Computed values

[r²SCAN] Cl1 O1 Tb1(100) surface [P4/nmm, no. 129], slab thickness = 3.9 Å: IP = 5.11 eV
[PBEsol] Rb4Na2BiAs [C2/m]: density = 3.599 g/cc, average nearest-neighbor distance = 3.385 Å, cell length a = 24.86 Å, b = 5.593 Å, lattice constant c = 9.675 Å, β (conventional cell) = 112.9 deg
[PBEsol] Mg1 Se1 Te3 Zn3(010) surface [Cm, no. 8], slab thickness = 10.7 Å: surface energy per unit area = 0.28 J/m2
[PBEsol] Cu3 Ni8 [C2/m, no. 12]: volume per atom = 10.6 Å^3/atom
[DSH] Cd5 Mg1 Te6 [P2, no. 3], neutral Mg self-interstitial (Mg_{i}), supercell size: 24 atoms: theoretical largest gap near E_F = 1.421 eV, maximum site-projected spin moment = 0.000 μ_B
[HSE06] La2 Rh1 [R-3m, no. 166]: theoretical energy band gap = 0.00 eV
[HSE06] Pt2NiCu3 [C2/m], (100) surface, 7.8 Å film: DOS within ~0.2 eV of E_F = 0.370 states/eV per atom
[optB86b-vdW] Sb3 Se2 Te2 [C2/m, no. 12] (remark: doubtful: it includes the strain energy of another functional's geometry): heat of formation = -0.13 eV/atom
[MS-PBEl] Al3 Zr5(101) surface [I4/mcm, no. 140], slab thickness = 12.0 Å: electron work function = 3.61 eV [experiment: Al3 Zr5 (phase not stated): work function = 3 eV (1550 K, approximate)]
[SOGGA] Sc3 Se1 [P1, no. 1], neutral C in an interstitial position (C_{i}), supercell size: 32 atoms: DOS within ~0.4 eV of E_F = 1.085 states/eV per atom
[MS-B86bl] Ag1 La2 Sc1 [P4mm, no. 99] (remark: doubtful: it includes the strain energy of another functional's geometry): heat of formation = -0.12 eV/atom
[r²SCAN] Ca2Ni2GaC [Immm], neutral Ga-on-Ca antisite, 24-atom cell: maximum host-atom displacement Δr_max = 0.194 Å
[r2SCAN+D3(BJ)-ATM] Ir1 O1 Ti3 [I4/mcm, no. 140], neutral Ti vacancy (V_{Ti}) (14-fold site), 30-atom supercell, referenced to the pure elements: ΔE_f = 2.12 eV
[HSE06] Al1 Hf4 Ni1(101) surface [P4/mcc, no. 124], slab thickness = 6.1 Å: electron work function = 3.80 eV
[PBEsol] Cu4 Ni2 Y1, (101)-oriented film, ~8 Å thick, indexed on the ordered crystal's axes, outermost Cu replaced by Au: electron work function = 4.99 eV
[r²SCAN] Fe1 Ga10 La2 [Fmmm, no. 69], Zn atom occupying a Ga lattice site (Zn_{Ga}) (site 2 of 4), 1 in every 20 substituted (remark: not the ground state): DOS within ~0.4 eV of E_F = 0.279 states/eV per atom, electron spin polarization in an energy window around E_F = -19.75 %, net spin magnetisation per cell = 3.968 μ_B, maximum site-projected spin moment = 2.209 μ_B
[HISS] Au1 Nb3(110) surface [P4/mmm, no. 123], slab thickness = 9.5 Å (remark: doubtful): DOS within ~0.2 eV of E_F = 0.735 states/eV per atom
[HSE06] Cu7 Ni1 Zn4 [P-1, no. 2], Au atom occupying a Cu lattice site (Au_{Cu}) (next to 7 Cu, 2 Ni and 3 Zn), 1 in every 14 substituted (remark: doubtful: it includes the strain energy of another functional's geometry): substitution energy E_sub = -0.16 eV
[WC] Mg3HgSe4 [P-43m]: bulk elastic modulus = 50 GPa
[PBEsol] In2 Mg3 O8 Sn1 [Cm, no. 8]: theoretical largest gap near E_F = 1.413 eV, theoretical energy separation between the highest filled and lowest empty states = 1.413 eV
[optPBE-vdW] Au5 Cu1, (010)-oriented film, approximately 8 Å in thickness, {11-20}-oriented in the parent hexagonal frame, silver in place of the outermost gold: electron work function = 4.53 eV
[HSE06] Bi2 Na1 O6 Ru1(001) surface [P2_1/c, no. 14], slab thickness = 12.0 Å (remark: not the ground state): theoretical energy band gap = 1.54 eV
[SOGGA] Al3 Ca1 Fe2 [Cmcm, no. 63], neutral Al antisite on the Fe site (Al_{Fe}), supercell size: 24 atoms: DOS within ~0.4 eV of E_F = 0.649 states/eV per atom, electron spin polarization in an energy window around E_F = -18.68 %, net spin magnetisation per cell = 9.386 μ_B, maximum site-projected spin moment = 1.792 μ_B
[PBEsol] As1 Hf1 P1 Zr1(11-20) surface [R3m, no. 160], slab thickness = 3.7 Å: surface energy per unit area = 1.68 J/m2
[r2SCAN+rVV10] PdNb2S2Se4 [C2/m], neutral O interstitial, 27-atom cell: maximum host-atom displacement Δr_max = 0.600 Å
[PBEsol] Ru1 Ta11 [Immm, no. 71]: elastic Debye temperature θ_D = 268.4 K
[HSE06] SrRu2O6 [P-31m], (11-20) surface, 5.2 Å film: theoretical energy band gap = 0.98 eV [experiment: bulk SrRu2O6 (P-31m): band gap = 0.4 eV (single crystal, 10 K, Ru L3 RIXS)]
[r²SCAN] C3 Ta2 Ti2(001) surface [C2/m, no. 12], slab thickness = 15.5 Å: DOS within ~0.2 eV of E_F = 0.453 states/eV per atom
[LDA] CsRbO [R3m] (remark: doubtful: it relaxed to a cell whose proportions differ from the given one's by over 8%): bulk elastic modulus = 16 GPa
[PBEsol+D3(BJ)] InGa2Al3Sb6 [Cm], Si substituting for Ga (site 2 of 2), 1 in 6: theoretical energy separation between the highest filled and lowest empty states = 0.000 eV
[HISS+SOC] Ca2 O4 Pt1(100) surface [Pbam, no. 55], slab thickness = 14.3 Å: IP = 5.77 eV
[vdW-DF2] Ag6 Au5 Cu1(001) surface [Immm, no. 71], slab thickness = 6.0 Å (remark: doubtful): DOS within ~0.2 eV of E_F = 0.357 states/eV per atom